DFT results

Formula & Space group & System & Functional & Remark & Average volume per atom [Å³/atom] & measured \\
\hline
Zn$_2$Ge$_2$P$_3$Bi & C2 & - & r²SCAN+SOC & - & 22.3 & - \\
PtLaTe & P-6m2 & - & SG4 & - & 24.3 & - \\
Ca2HfZrSbP3 & Pm & +0.5% biaxial strain in the (001) plane & HSE03+SOC & - & 22.8 & - \\
In4PAs3 & P3m1 & - & PET-OMat-S (machine-learned potential) & - & 28.9 & - \\
MoBr$_3$ & R-3c & - & mBEEF & not the ground state & 28.1 & MoBr3 (Pmmn): volume = 28.70 Å³/atom (298 K, diffraction) \\
In$_2$ZnCd$_3$ & P4/mmm & - & PET-OMat-S (machine-learned potential) & doubtful: it relaxed to a cell whose proportions differ from the given one's by over 8% & 23.4 & - \\
InSiTe$_3$ & P-31m & -0.8% [1-100] uniaxial strain & r²SCAN+D3(BJ) & - & 31.1 & - \\
La4Zn & I4/mmm & - & SevenNet-0 (machine-learned potential) & - & 32.8 & - \\